DFT results

At the PBE level, rock-salt HfC (Fm-3m, No. 225) (under +1.12% shear between [001] and [110]) shows a computed band gap of 0.00 eV. According to LDA, TiMoSe2Te2 (P-6m2, No. 187) (+1.6% biaxial (0001) strain at constant perpendicular cell length) has an electronic density of states near the Fermi level (within about 0.2 eV) of 0.436 states/eV per atom. At the SevenNet-0 (machine-learned potential) level, MgNb2O6 (P42/mnm, No. 136) shows a ΔHf of -2.63 eV/atom. Experiment gives MgNb2O6 (Pbcn) a formation enthalpy of -2576 kJ/mol (powder, DSC heat of reaction of MgO with Nb2O5). According to PBE+D4, AgCd2AlTe4 (Amm2, No. 38) (remark: doubtful: the gap is so narrow that the bands may be inverted) has a hole conductivity effective mass (directional harmonic mean) of 0.166 m_0. According to PET-OMAD-S+D3(BJ) (machine-learned potential), InGa2Sb3 (I-4m2, No. 119) (+1.2% equibiaxial strain in (100)) has a softest optical mode frequency at q = 0 (negative if unstable) of 39.34 cm⁻¹. At the GFN1-xTB (tight binding) level, hexagonal-diamond Ge (P63/mmc) shows a G_VRH of 30.96 GPa, a VRH-averaged elastic modulus E of 80.94 GPa, an elastic stiffness c11 of 114.5 GPa, an elastic stiffness c12 of 55.38 GPa, an elastic stiffness c13 of 40.53 GPa and an elastic stiffness c33 of 127.0 GPa. In the lab, Ge (Fd-3m) shows a shear modulus of 54.8 GPa. In the lab, Ge (cubic, Fd-3m) shows a Young's modulus of 130.3 GPa (298 K). According to optB88-vdW, HfMoSe3Te (P3m1, No. 156) has an electronic density of states near the Fermi level (within about 0.2 eV) of 0.330 states/eV per atom. At the r2SCAN+D3(BJ) level, In2Al3Sb5 (R3m, No. 160) shows a ΔHf of -0.20 eV/atom. At the PBE level, hcp Tm (P63/mmc) (-3% uniaxial strain along [11-20]) shows a net spin moment of 1.14 μB/atom. Experimentally, unstrained Tm (P63/mmc) has a saturation moment per atom of 7.14 μB. At the MACE-MPA-0 (machine-learned potential) level, Heusler Co2MnGa (Fm-3m, No. 225) (uniaxially strained by -0.75% along [110]) shows a volume of 11.8 Å3/atom. According to PBEsol, CeLaSb2Te2 (P4mm, No. 99) has a computed band gap of 0.00 eV. According to PBE+D3(BJ), AgAsBr4 (C2/m, No. 12) (remark: doubtful) has a hole conductivity effective mass (directional harmonic mean) of 1.591 m_0. According to MACE-MPA-0 (machine-learned potential), YTaO4 (P21, No. 4) has a softest optical mode frequency at q = 0 (negative if unstable) of 97.90 cm⁻¹. According to optB88-vdW, HfTiS4 (P-3m1, No. 164) (uniaxially strained by +1.2% along [0001]) (remark: without LO-TO splitting) has a highest optical phonon frequency at Γ of 351 cm⁻¹. According to PBEsol, a free-standing 2D crystal of TiSSe (uniaxial strain of +3% in the sheet plane, transverse to the shortest primitive vector) has an avg. NN distance rNN of 2.440 Å, a thickness between the outermost atoms of 2.934 Å, a smallest first-neighbour distance of selenium of 2.549 Å, a maximum distance from Se to its first-shell neighbors of 2.580 Å and a lateral strain ε_lat (in-plane) of -0.643 %. According to GW (G0W0 from PBE), YLuO3 (P3m1, No. 156) (remark: doubtful) has a computed band gap of 4.42 eV.